Simulation summary

We ran DFT-PBEsol on braunite Mn₇SiO₁₂ and found that its volume is 10.2 A^3/atom. In the lab, it shows a volume of 10.19 Å³/atom (diffraction).

When full-Heusler Fe₂VSn is calculated with PBE+D3, the volume is 13.1 A^3/atom. As measured, it has a volume of 13.23 Å³/atom (diffraction).

When diamond cubic silicon (Fd-3m, #227) is calculated with DFT-PBE, the compressional wave velocity vp is 8.68 km s⁻¹, the transverse sound velocity vt is 5.23 km s⁻¹ and the θD is 627 K. In experiments on it, the longitudinal speed of sound is 8.47 km/s, the transverse speed of sound is 5.84 km/s (approximate) and the Debye temperature is 658 K (diamond, below 4 K).

When L21 Ni₂HfAl is calculated with DFT (LDA), the volume is 13.2 A^3/atom.

When CsDyZnTe3 (Cmcm) is calculated with AM05, the lattice parameter a is 4.365 Å, the b-axis lattice constant is 17.221 Å and the c-axis lattice parameter is 11.545 Å. Experimentally, it has a = 4.384, b = 16.709, c = 11.619 Å (153 K, diffraction, on the paper's own axes).

We ran DFT-HSE06 on cotunnite-type lead bromide and found that its E_form is -1.00 eV atom⁻¹. Measurements on it find a formation enthalpy of -66.6 kcal/mol (298 K).

We ran r²SCANh on rhombohedral K₃B₆O₁₀Br (R3m, #160) and found that its theoretical band gap Eg is 6.67 eV.

We ran DFT-PBEsol on 3C-silicon carbide (F-43m, #216) and found that its lattice parameter a is 4.357 Å. As measured, it has a = 4.358 Å (β).

When zinc-blende magnesium sulfide is calculated with revPBE, the lattice parameter a is 5.743 Å. Measurements on it find a = 5.62 Å (zincblende).

We ran DFT-HSE06 on cadmoindite (cadmium indium sulfide) and found that its lattice parameter a is 10.906 Å. In experiments on it, a = 10.86 Å (spinel).

When AlB2-type CrB2 (P6/mmm) is calculated with r²SCAN+D4, the Cr spin magnetic moment ms is 1.85 μB. Measurements on it find an ordered moment of 0.5 μB (for Cr, in a cycloidal order, by neutron scattering, on a very thin sample).

When tetragonal lanthanum oxytelluride (I4/mmm, #139) is calculated with r²SCAN+D4, the volume is 22.2 A^3/atom. In the lab, it shows a volume of 22.26 Å³/atom (diffraction).

We ran DFT-HSE06 on Ca2Ta2O7 (C2) and found that its theoretical smallest valence-to-conduction band separation at the same k-point is 5.03 eV.

When SrCrO4 (P21/c) is calculated with PBE+U, the theoretical band gap Eg is 2.77 eV. As measured, it has a band gap of 2.44 eV (powder, UV-visible diffuse reflectance).

When orthorhombic silver sulfate (Fddd, #70) is calculated with DFT-r2SCAN, the E_form is -0.96 eV atom⁻¹. In experiments on it, the formation enthalpy is -715 kJ/mol (orthorhombic, 298 K).

We ran revPBE on orthorhombic rubidium tetrachlorocuprate (Cmce, #64) and found that its E_form is -1.32 eV atom⁻¹.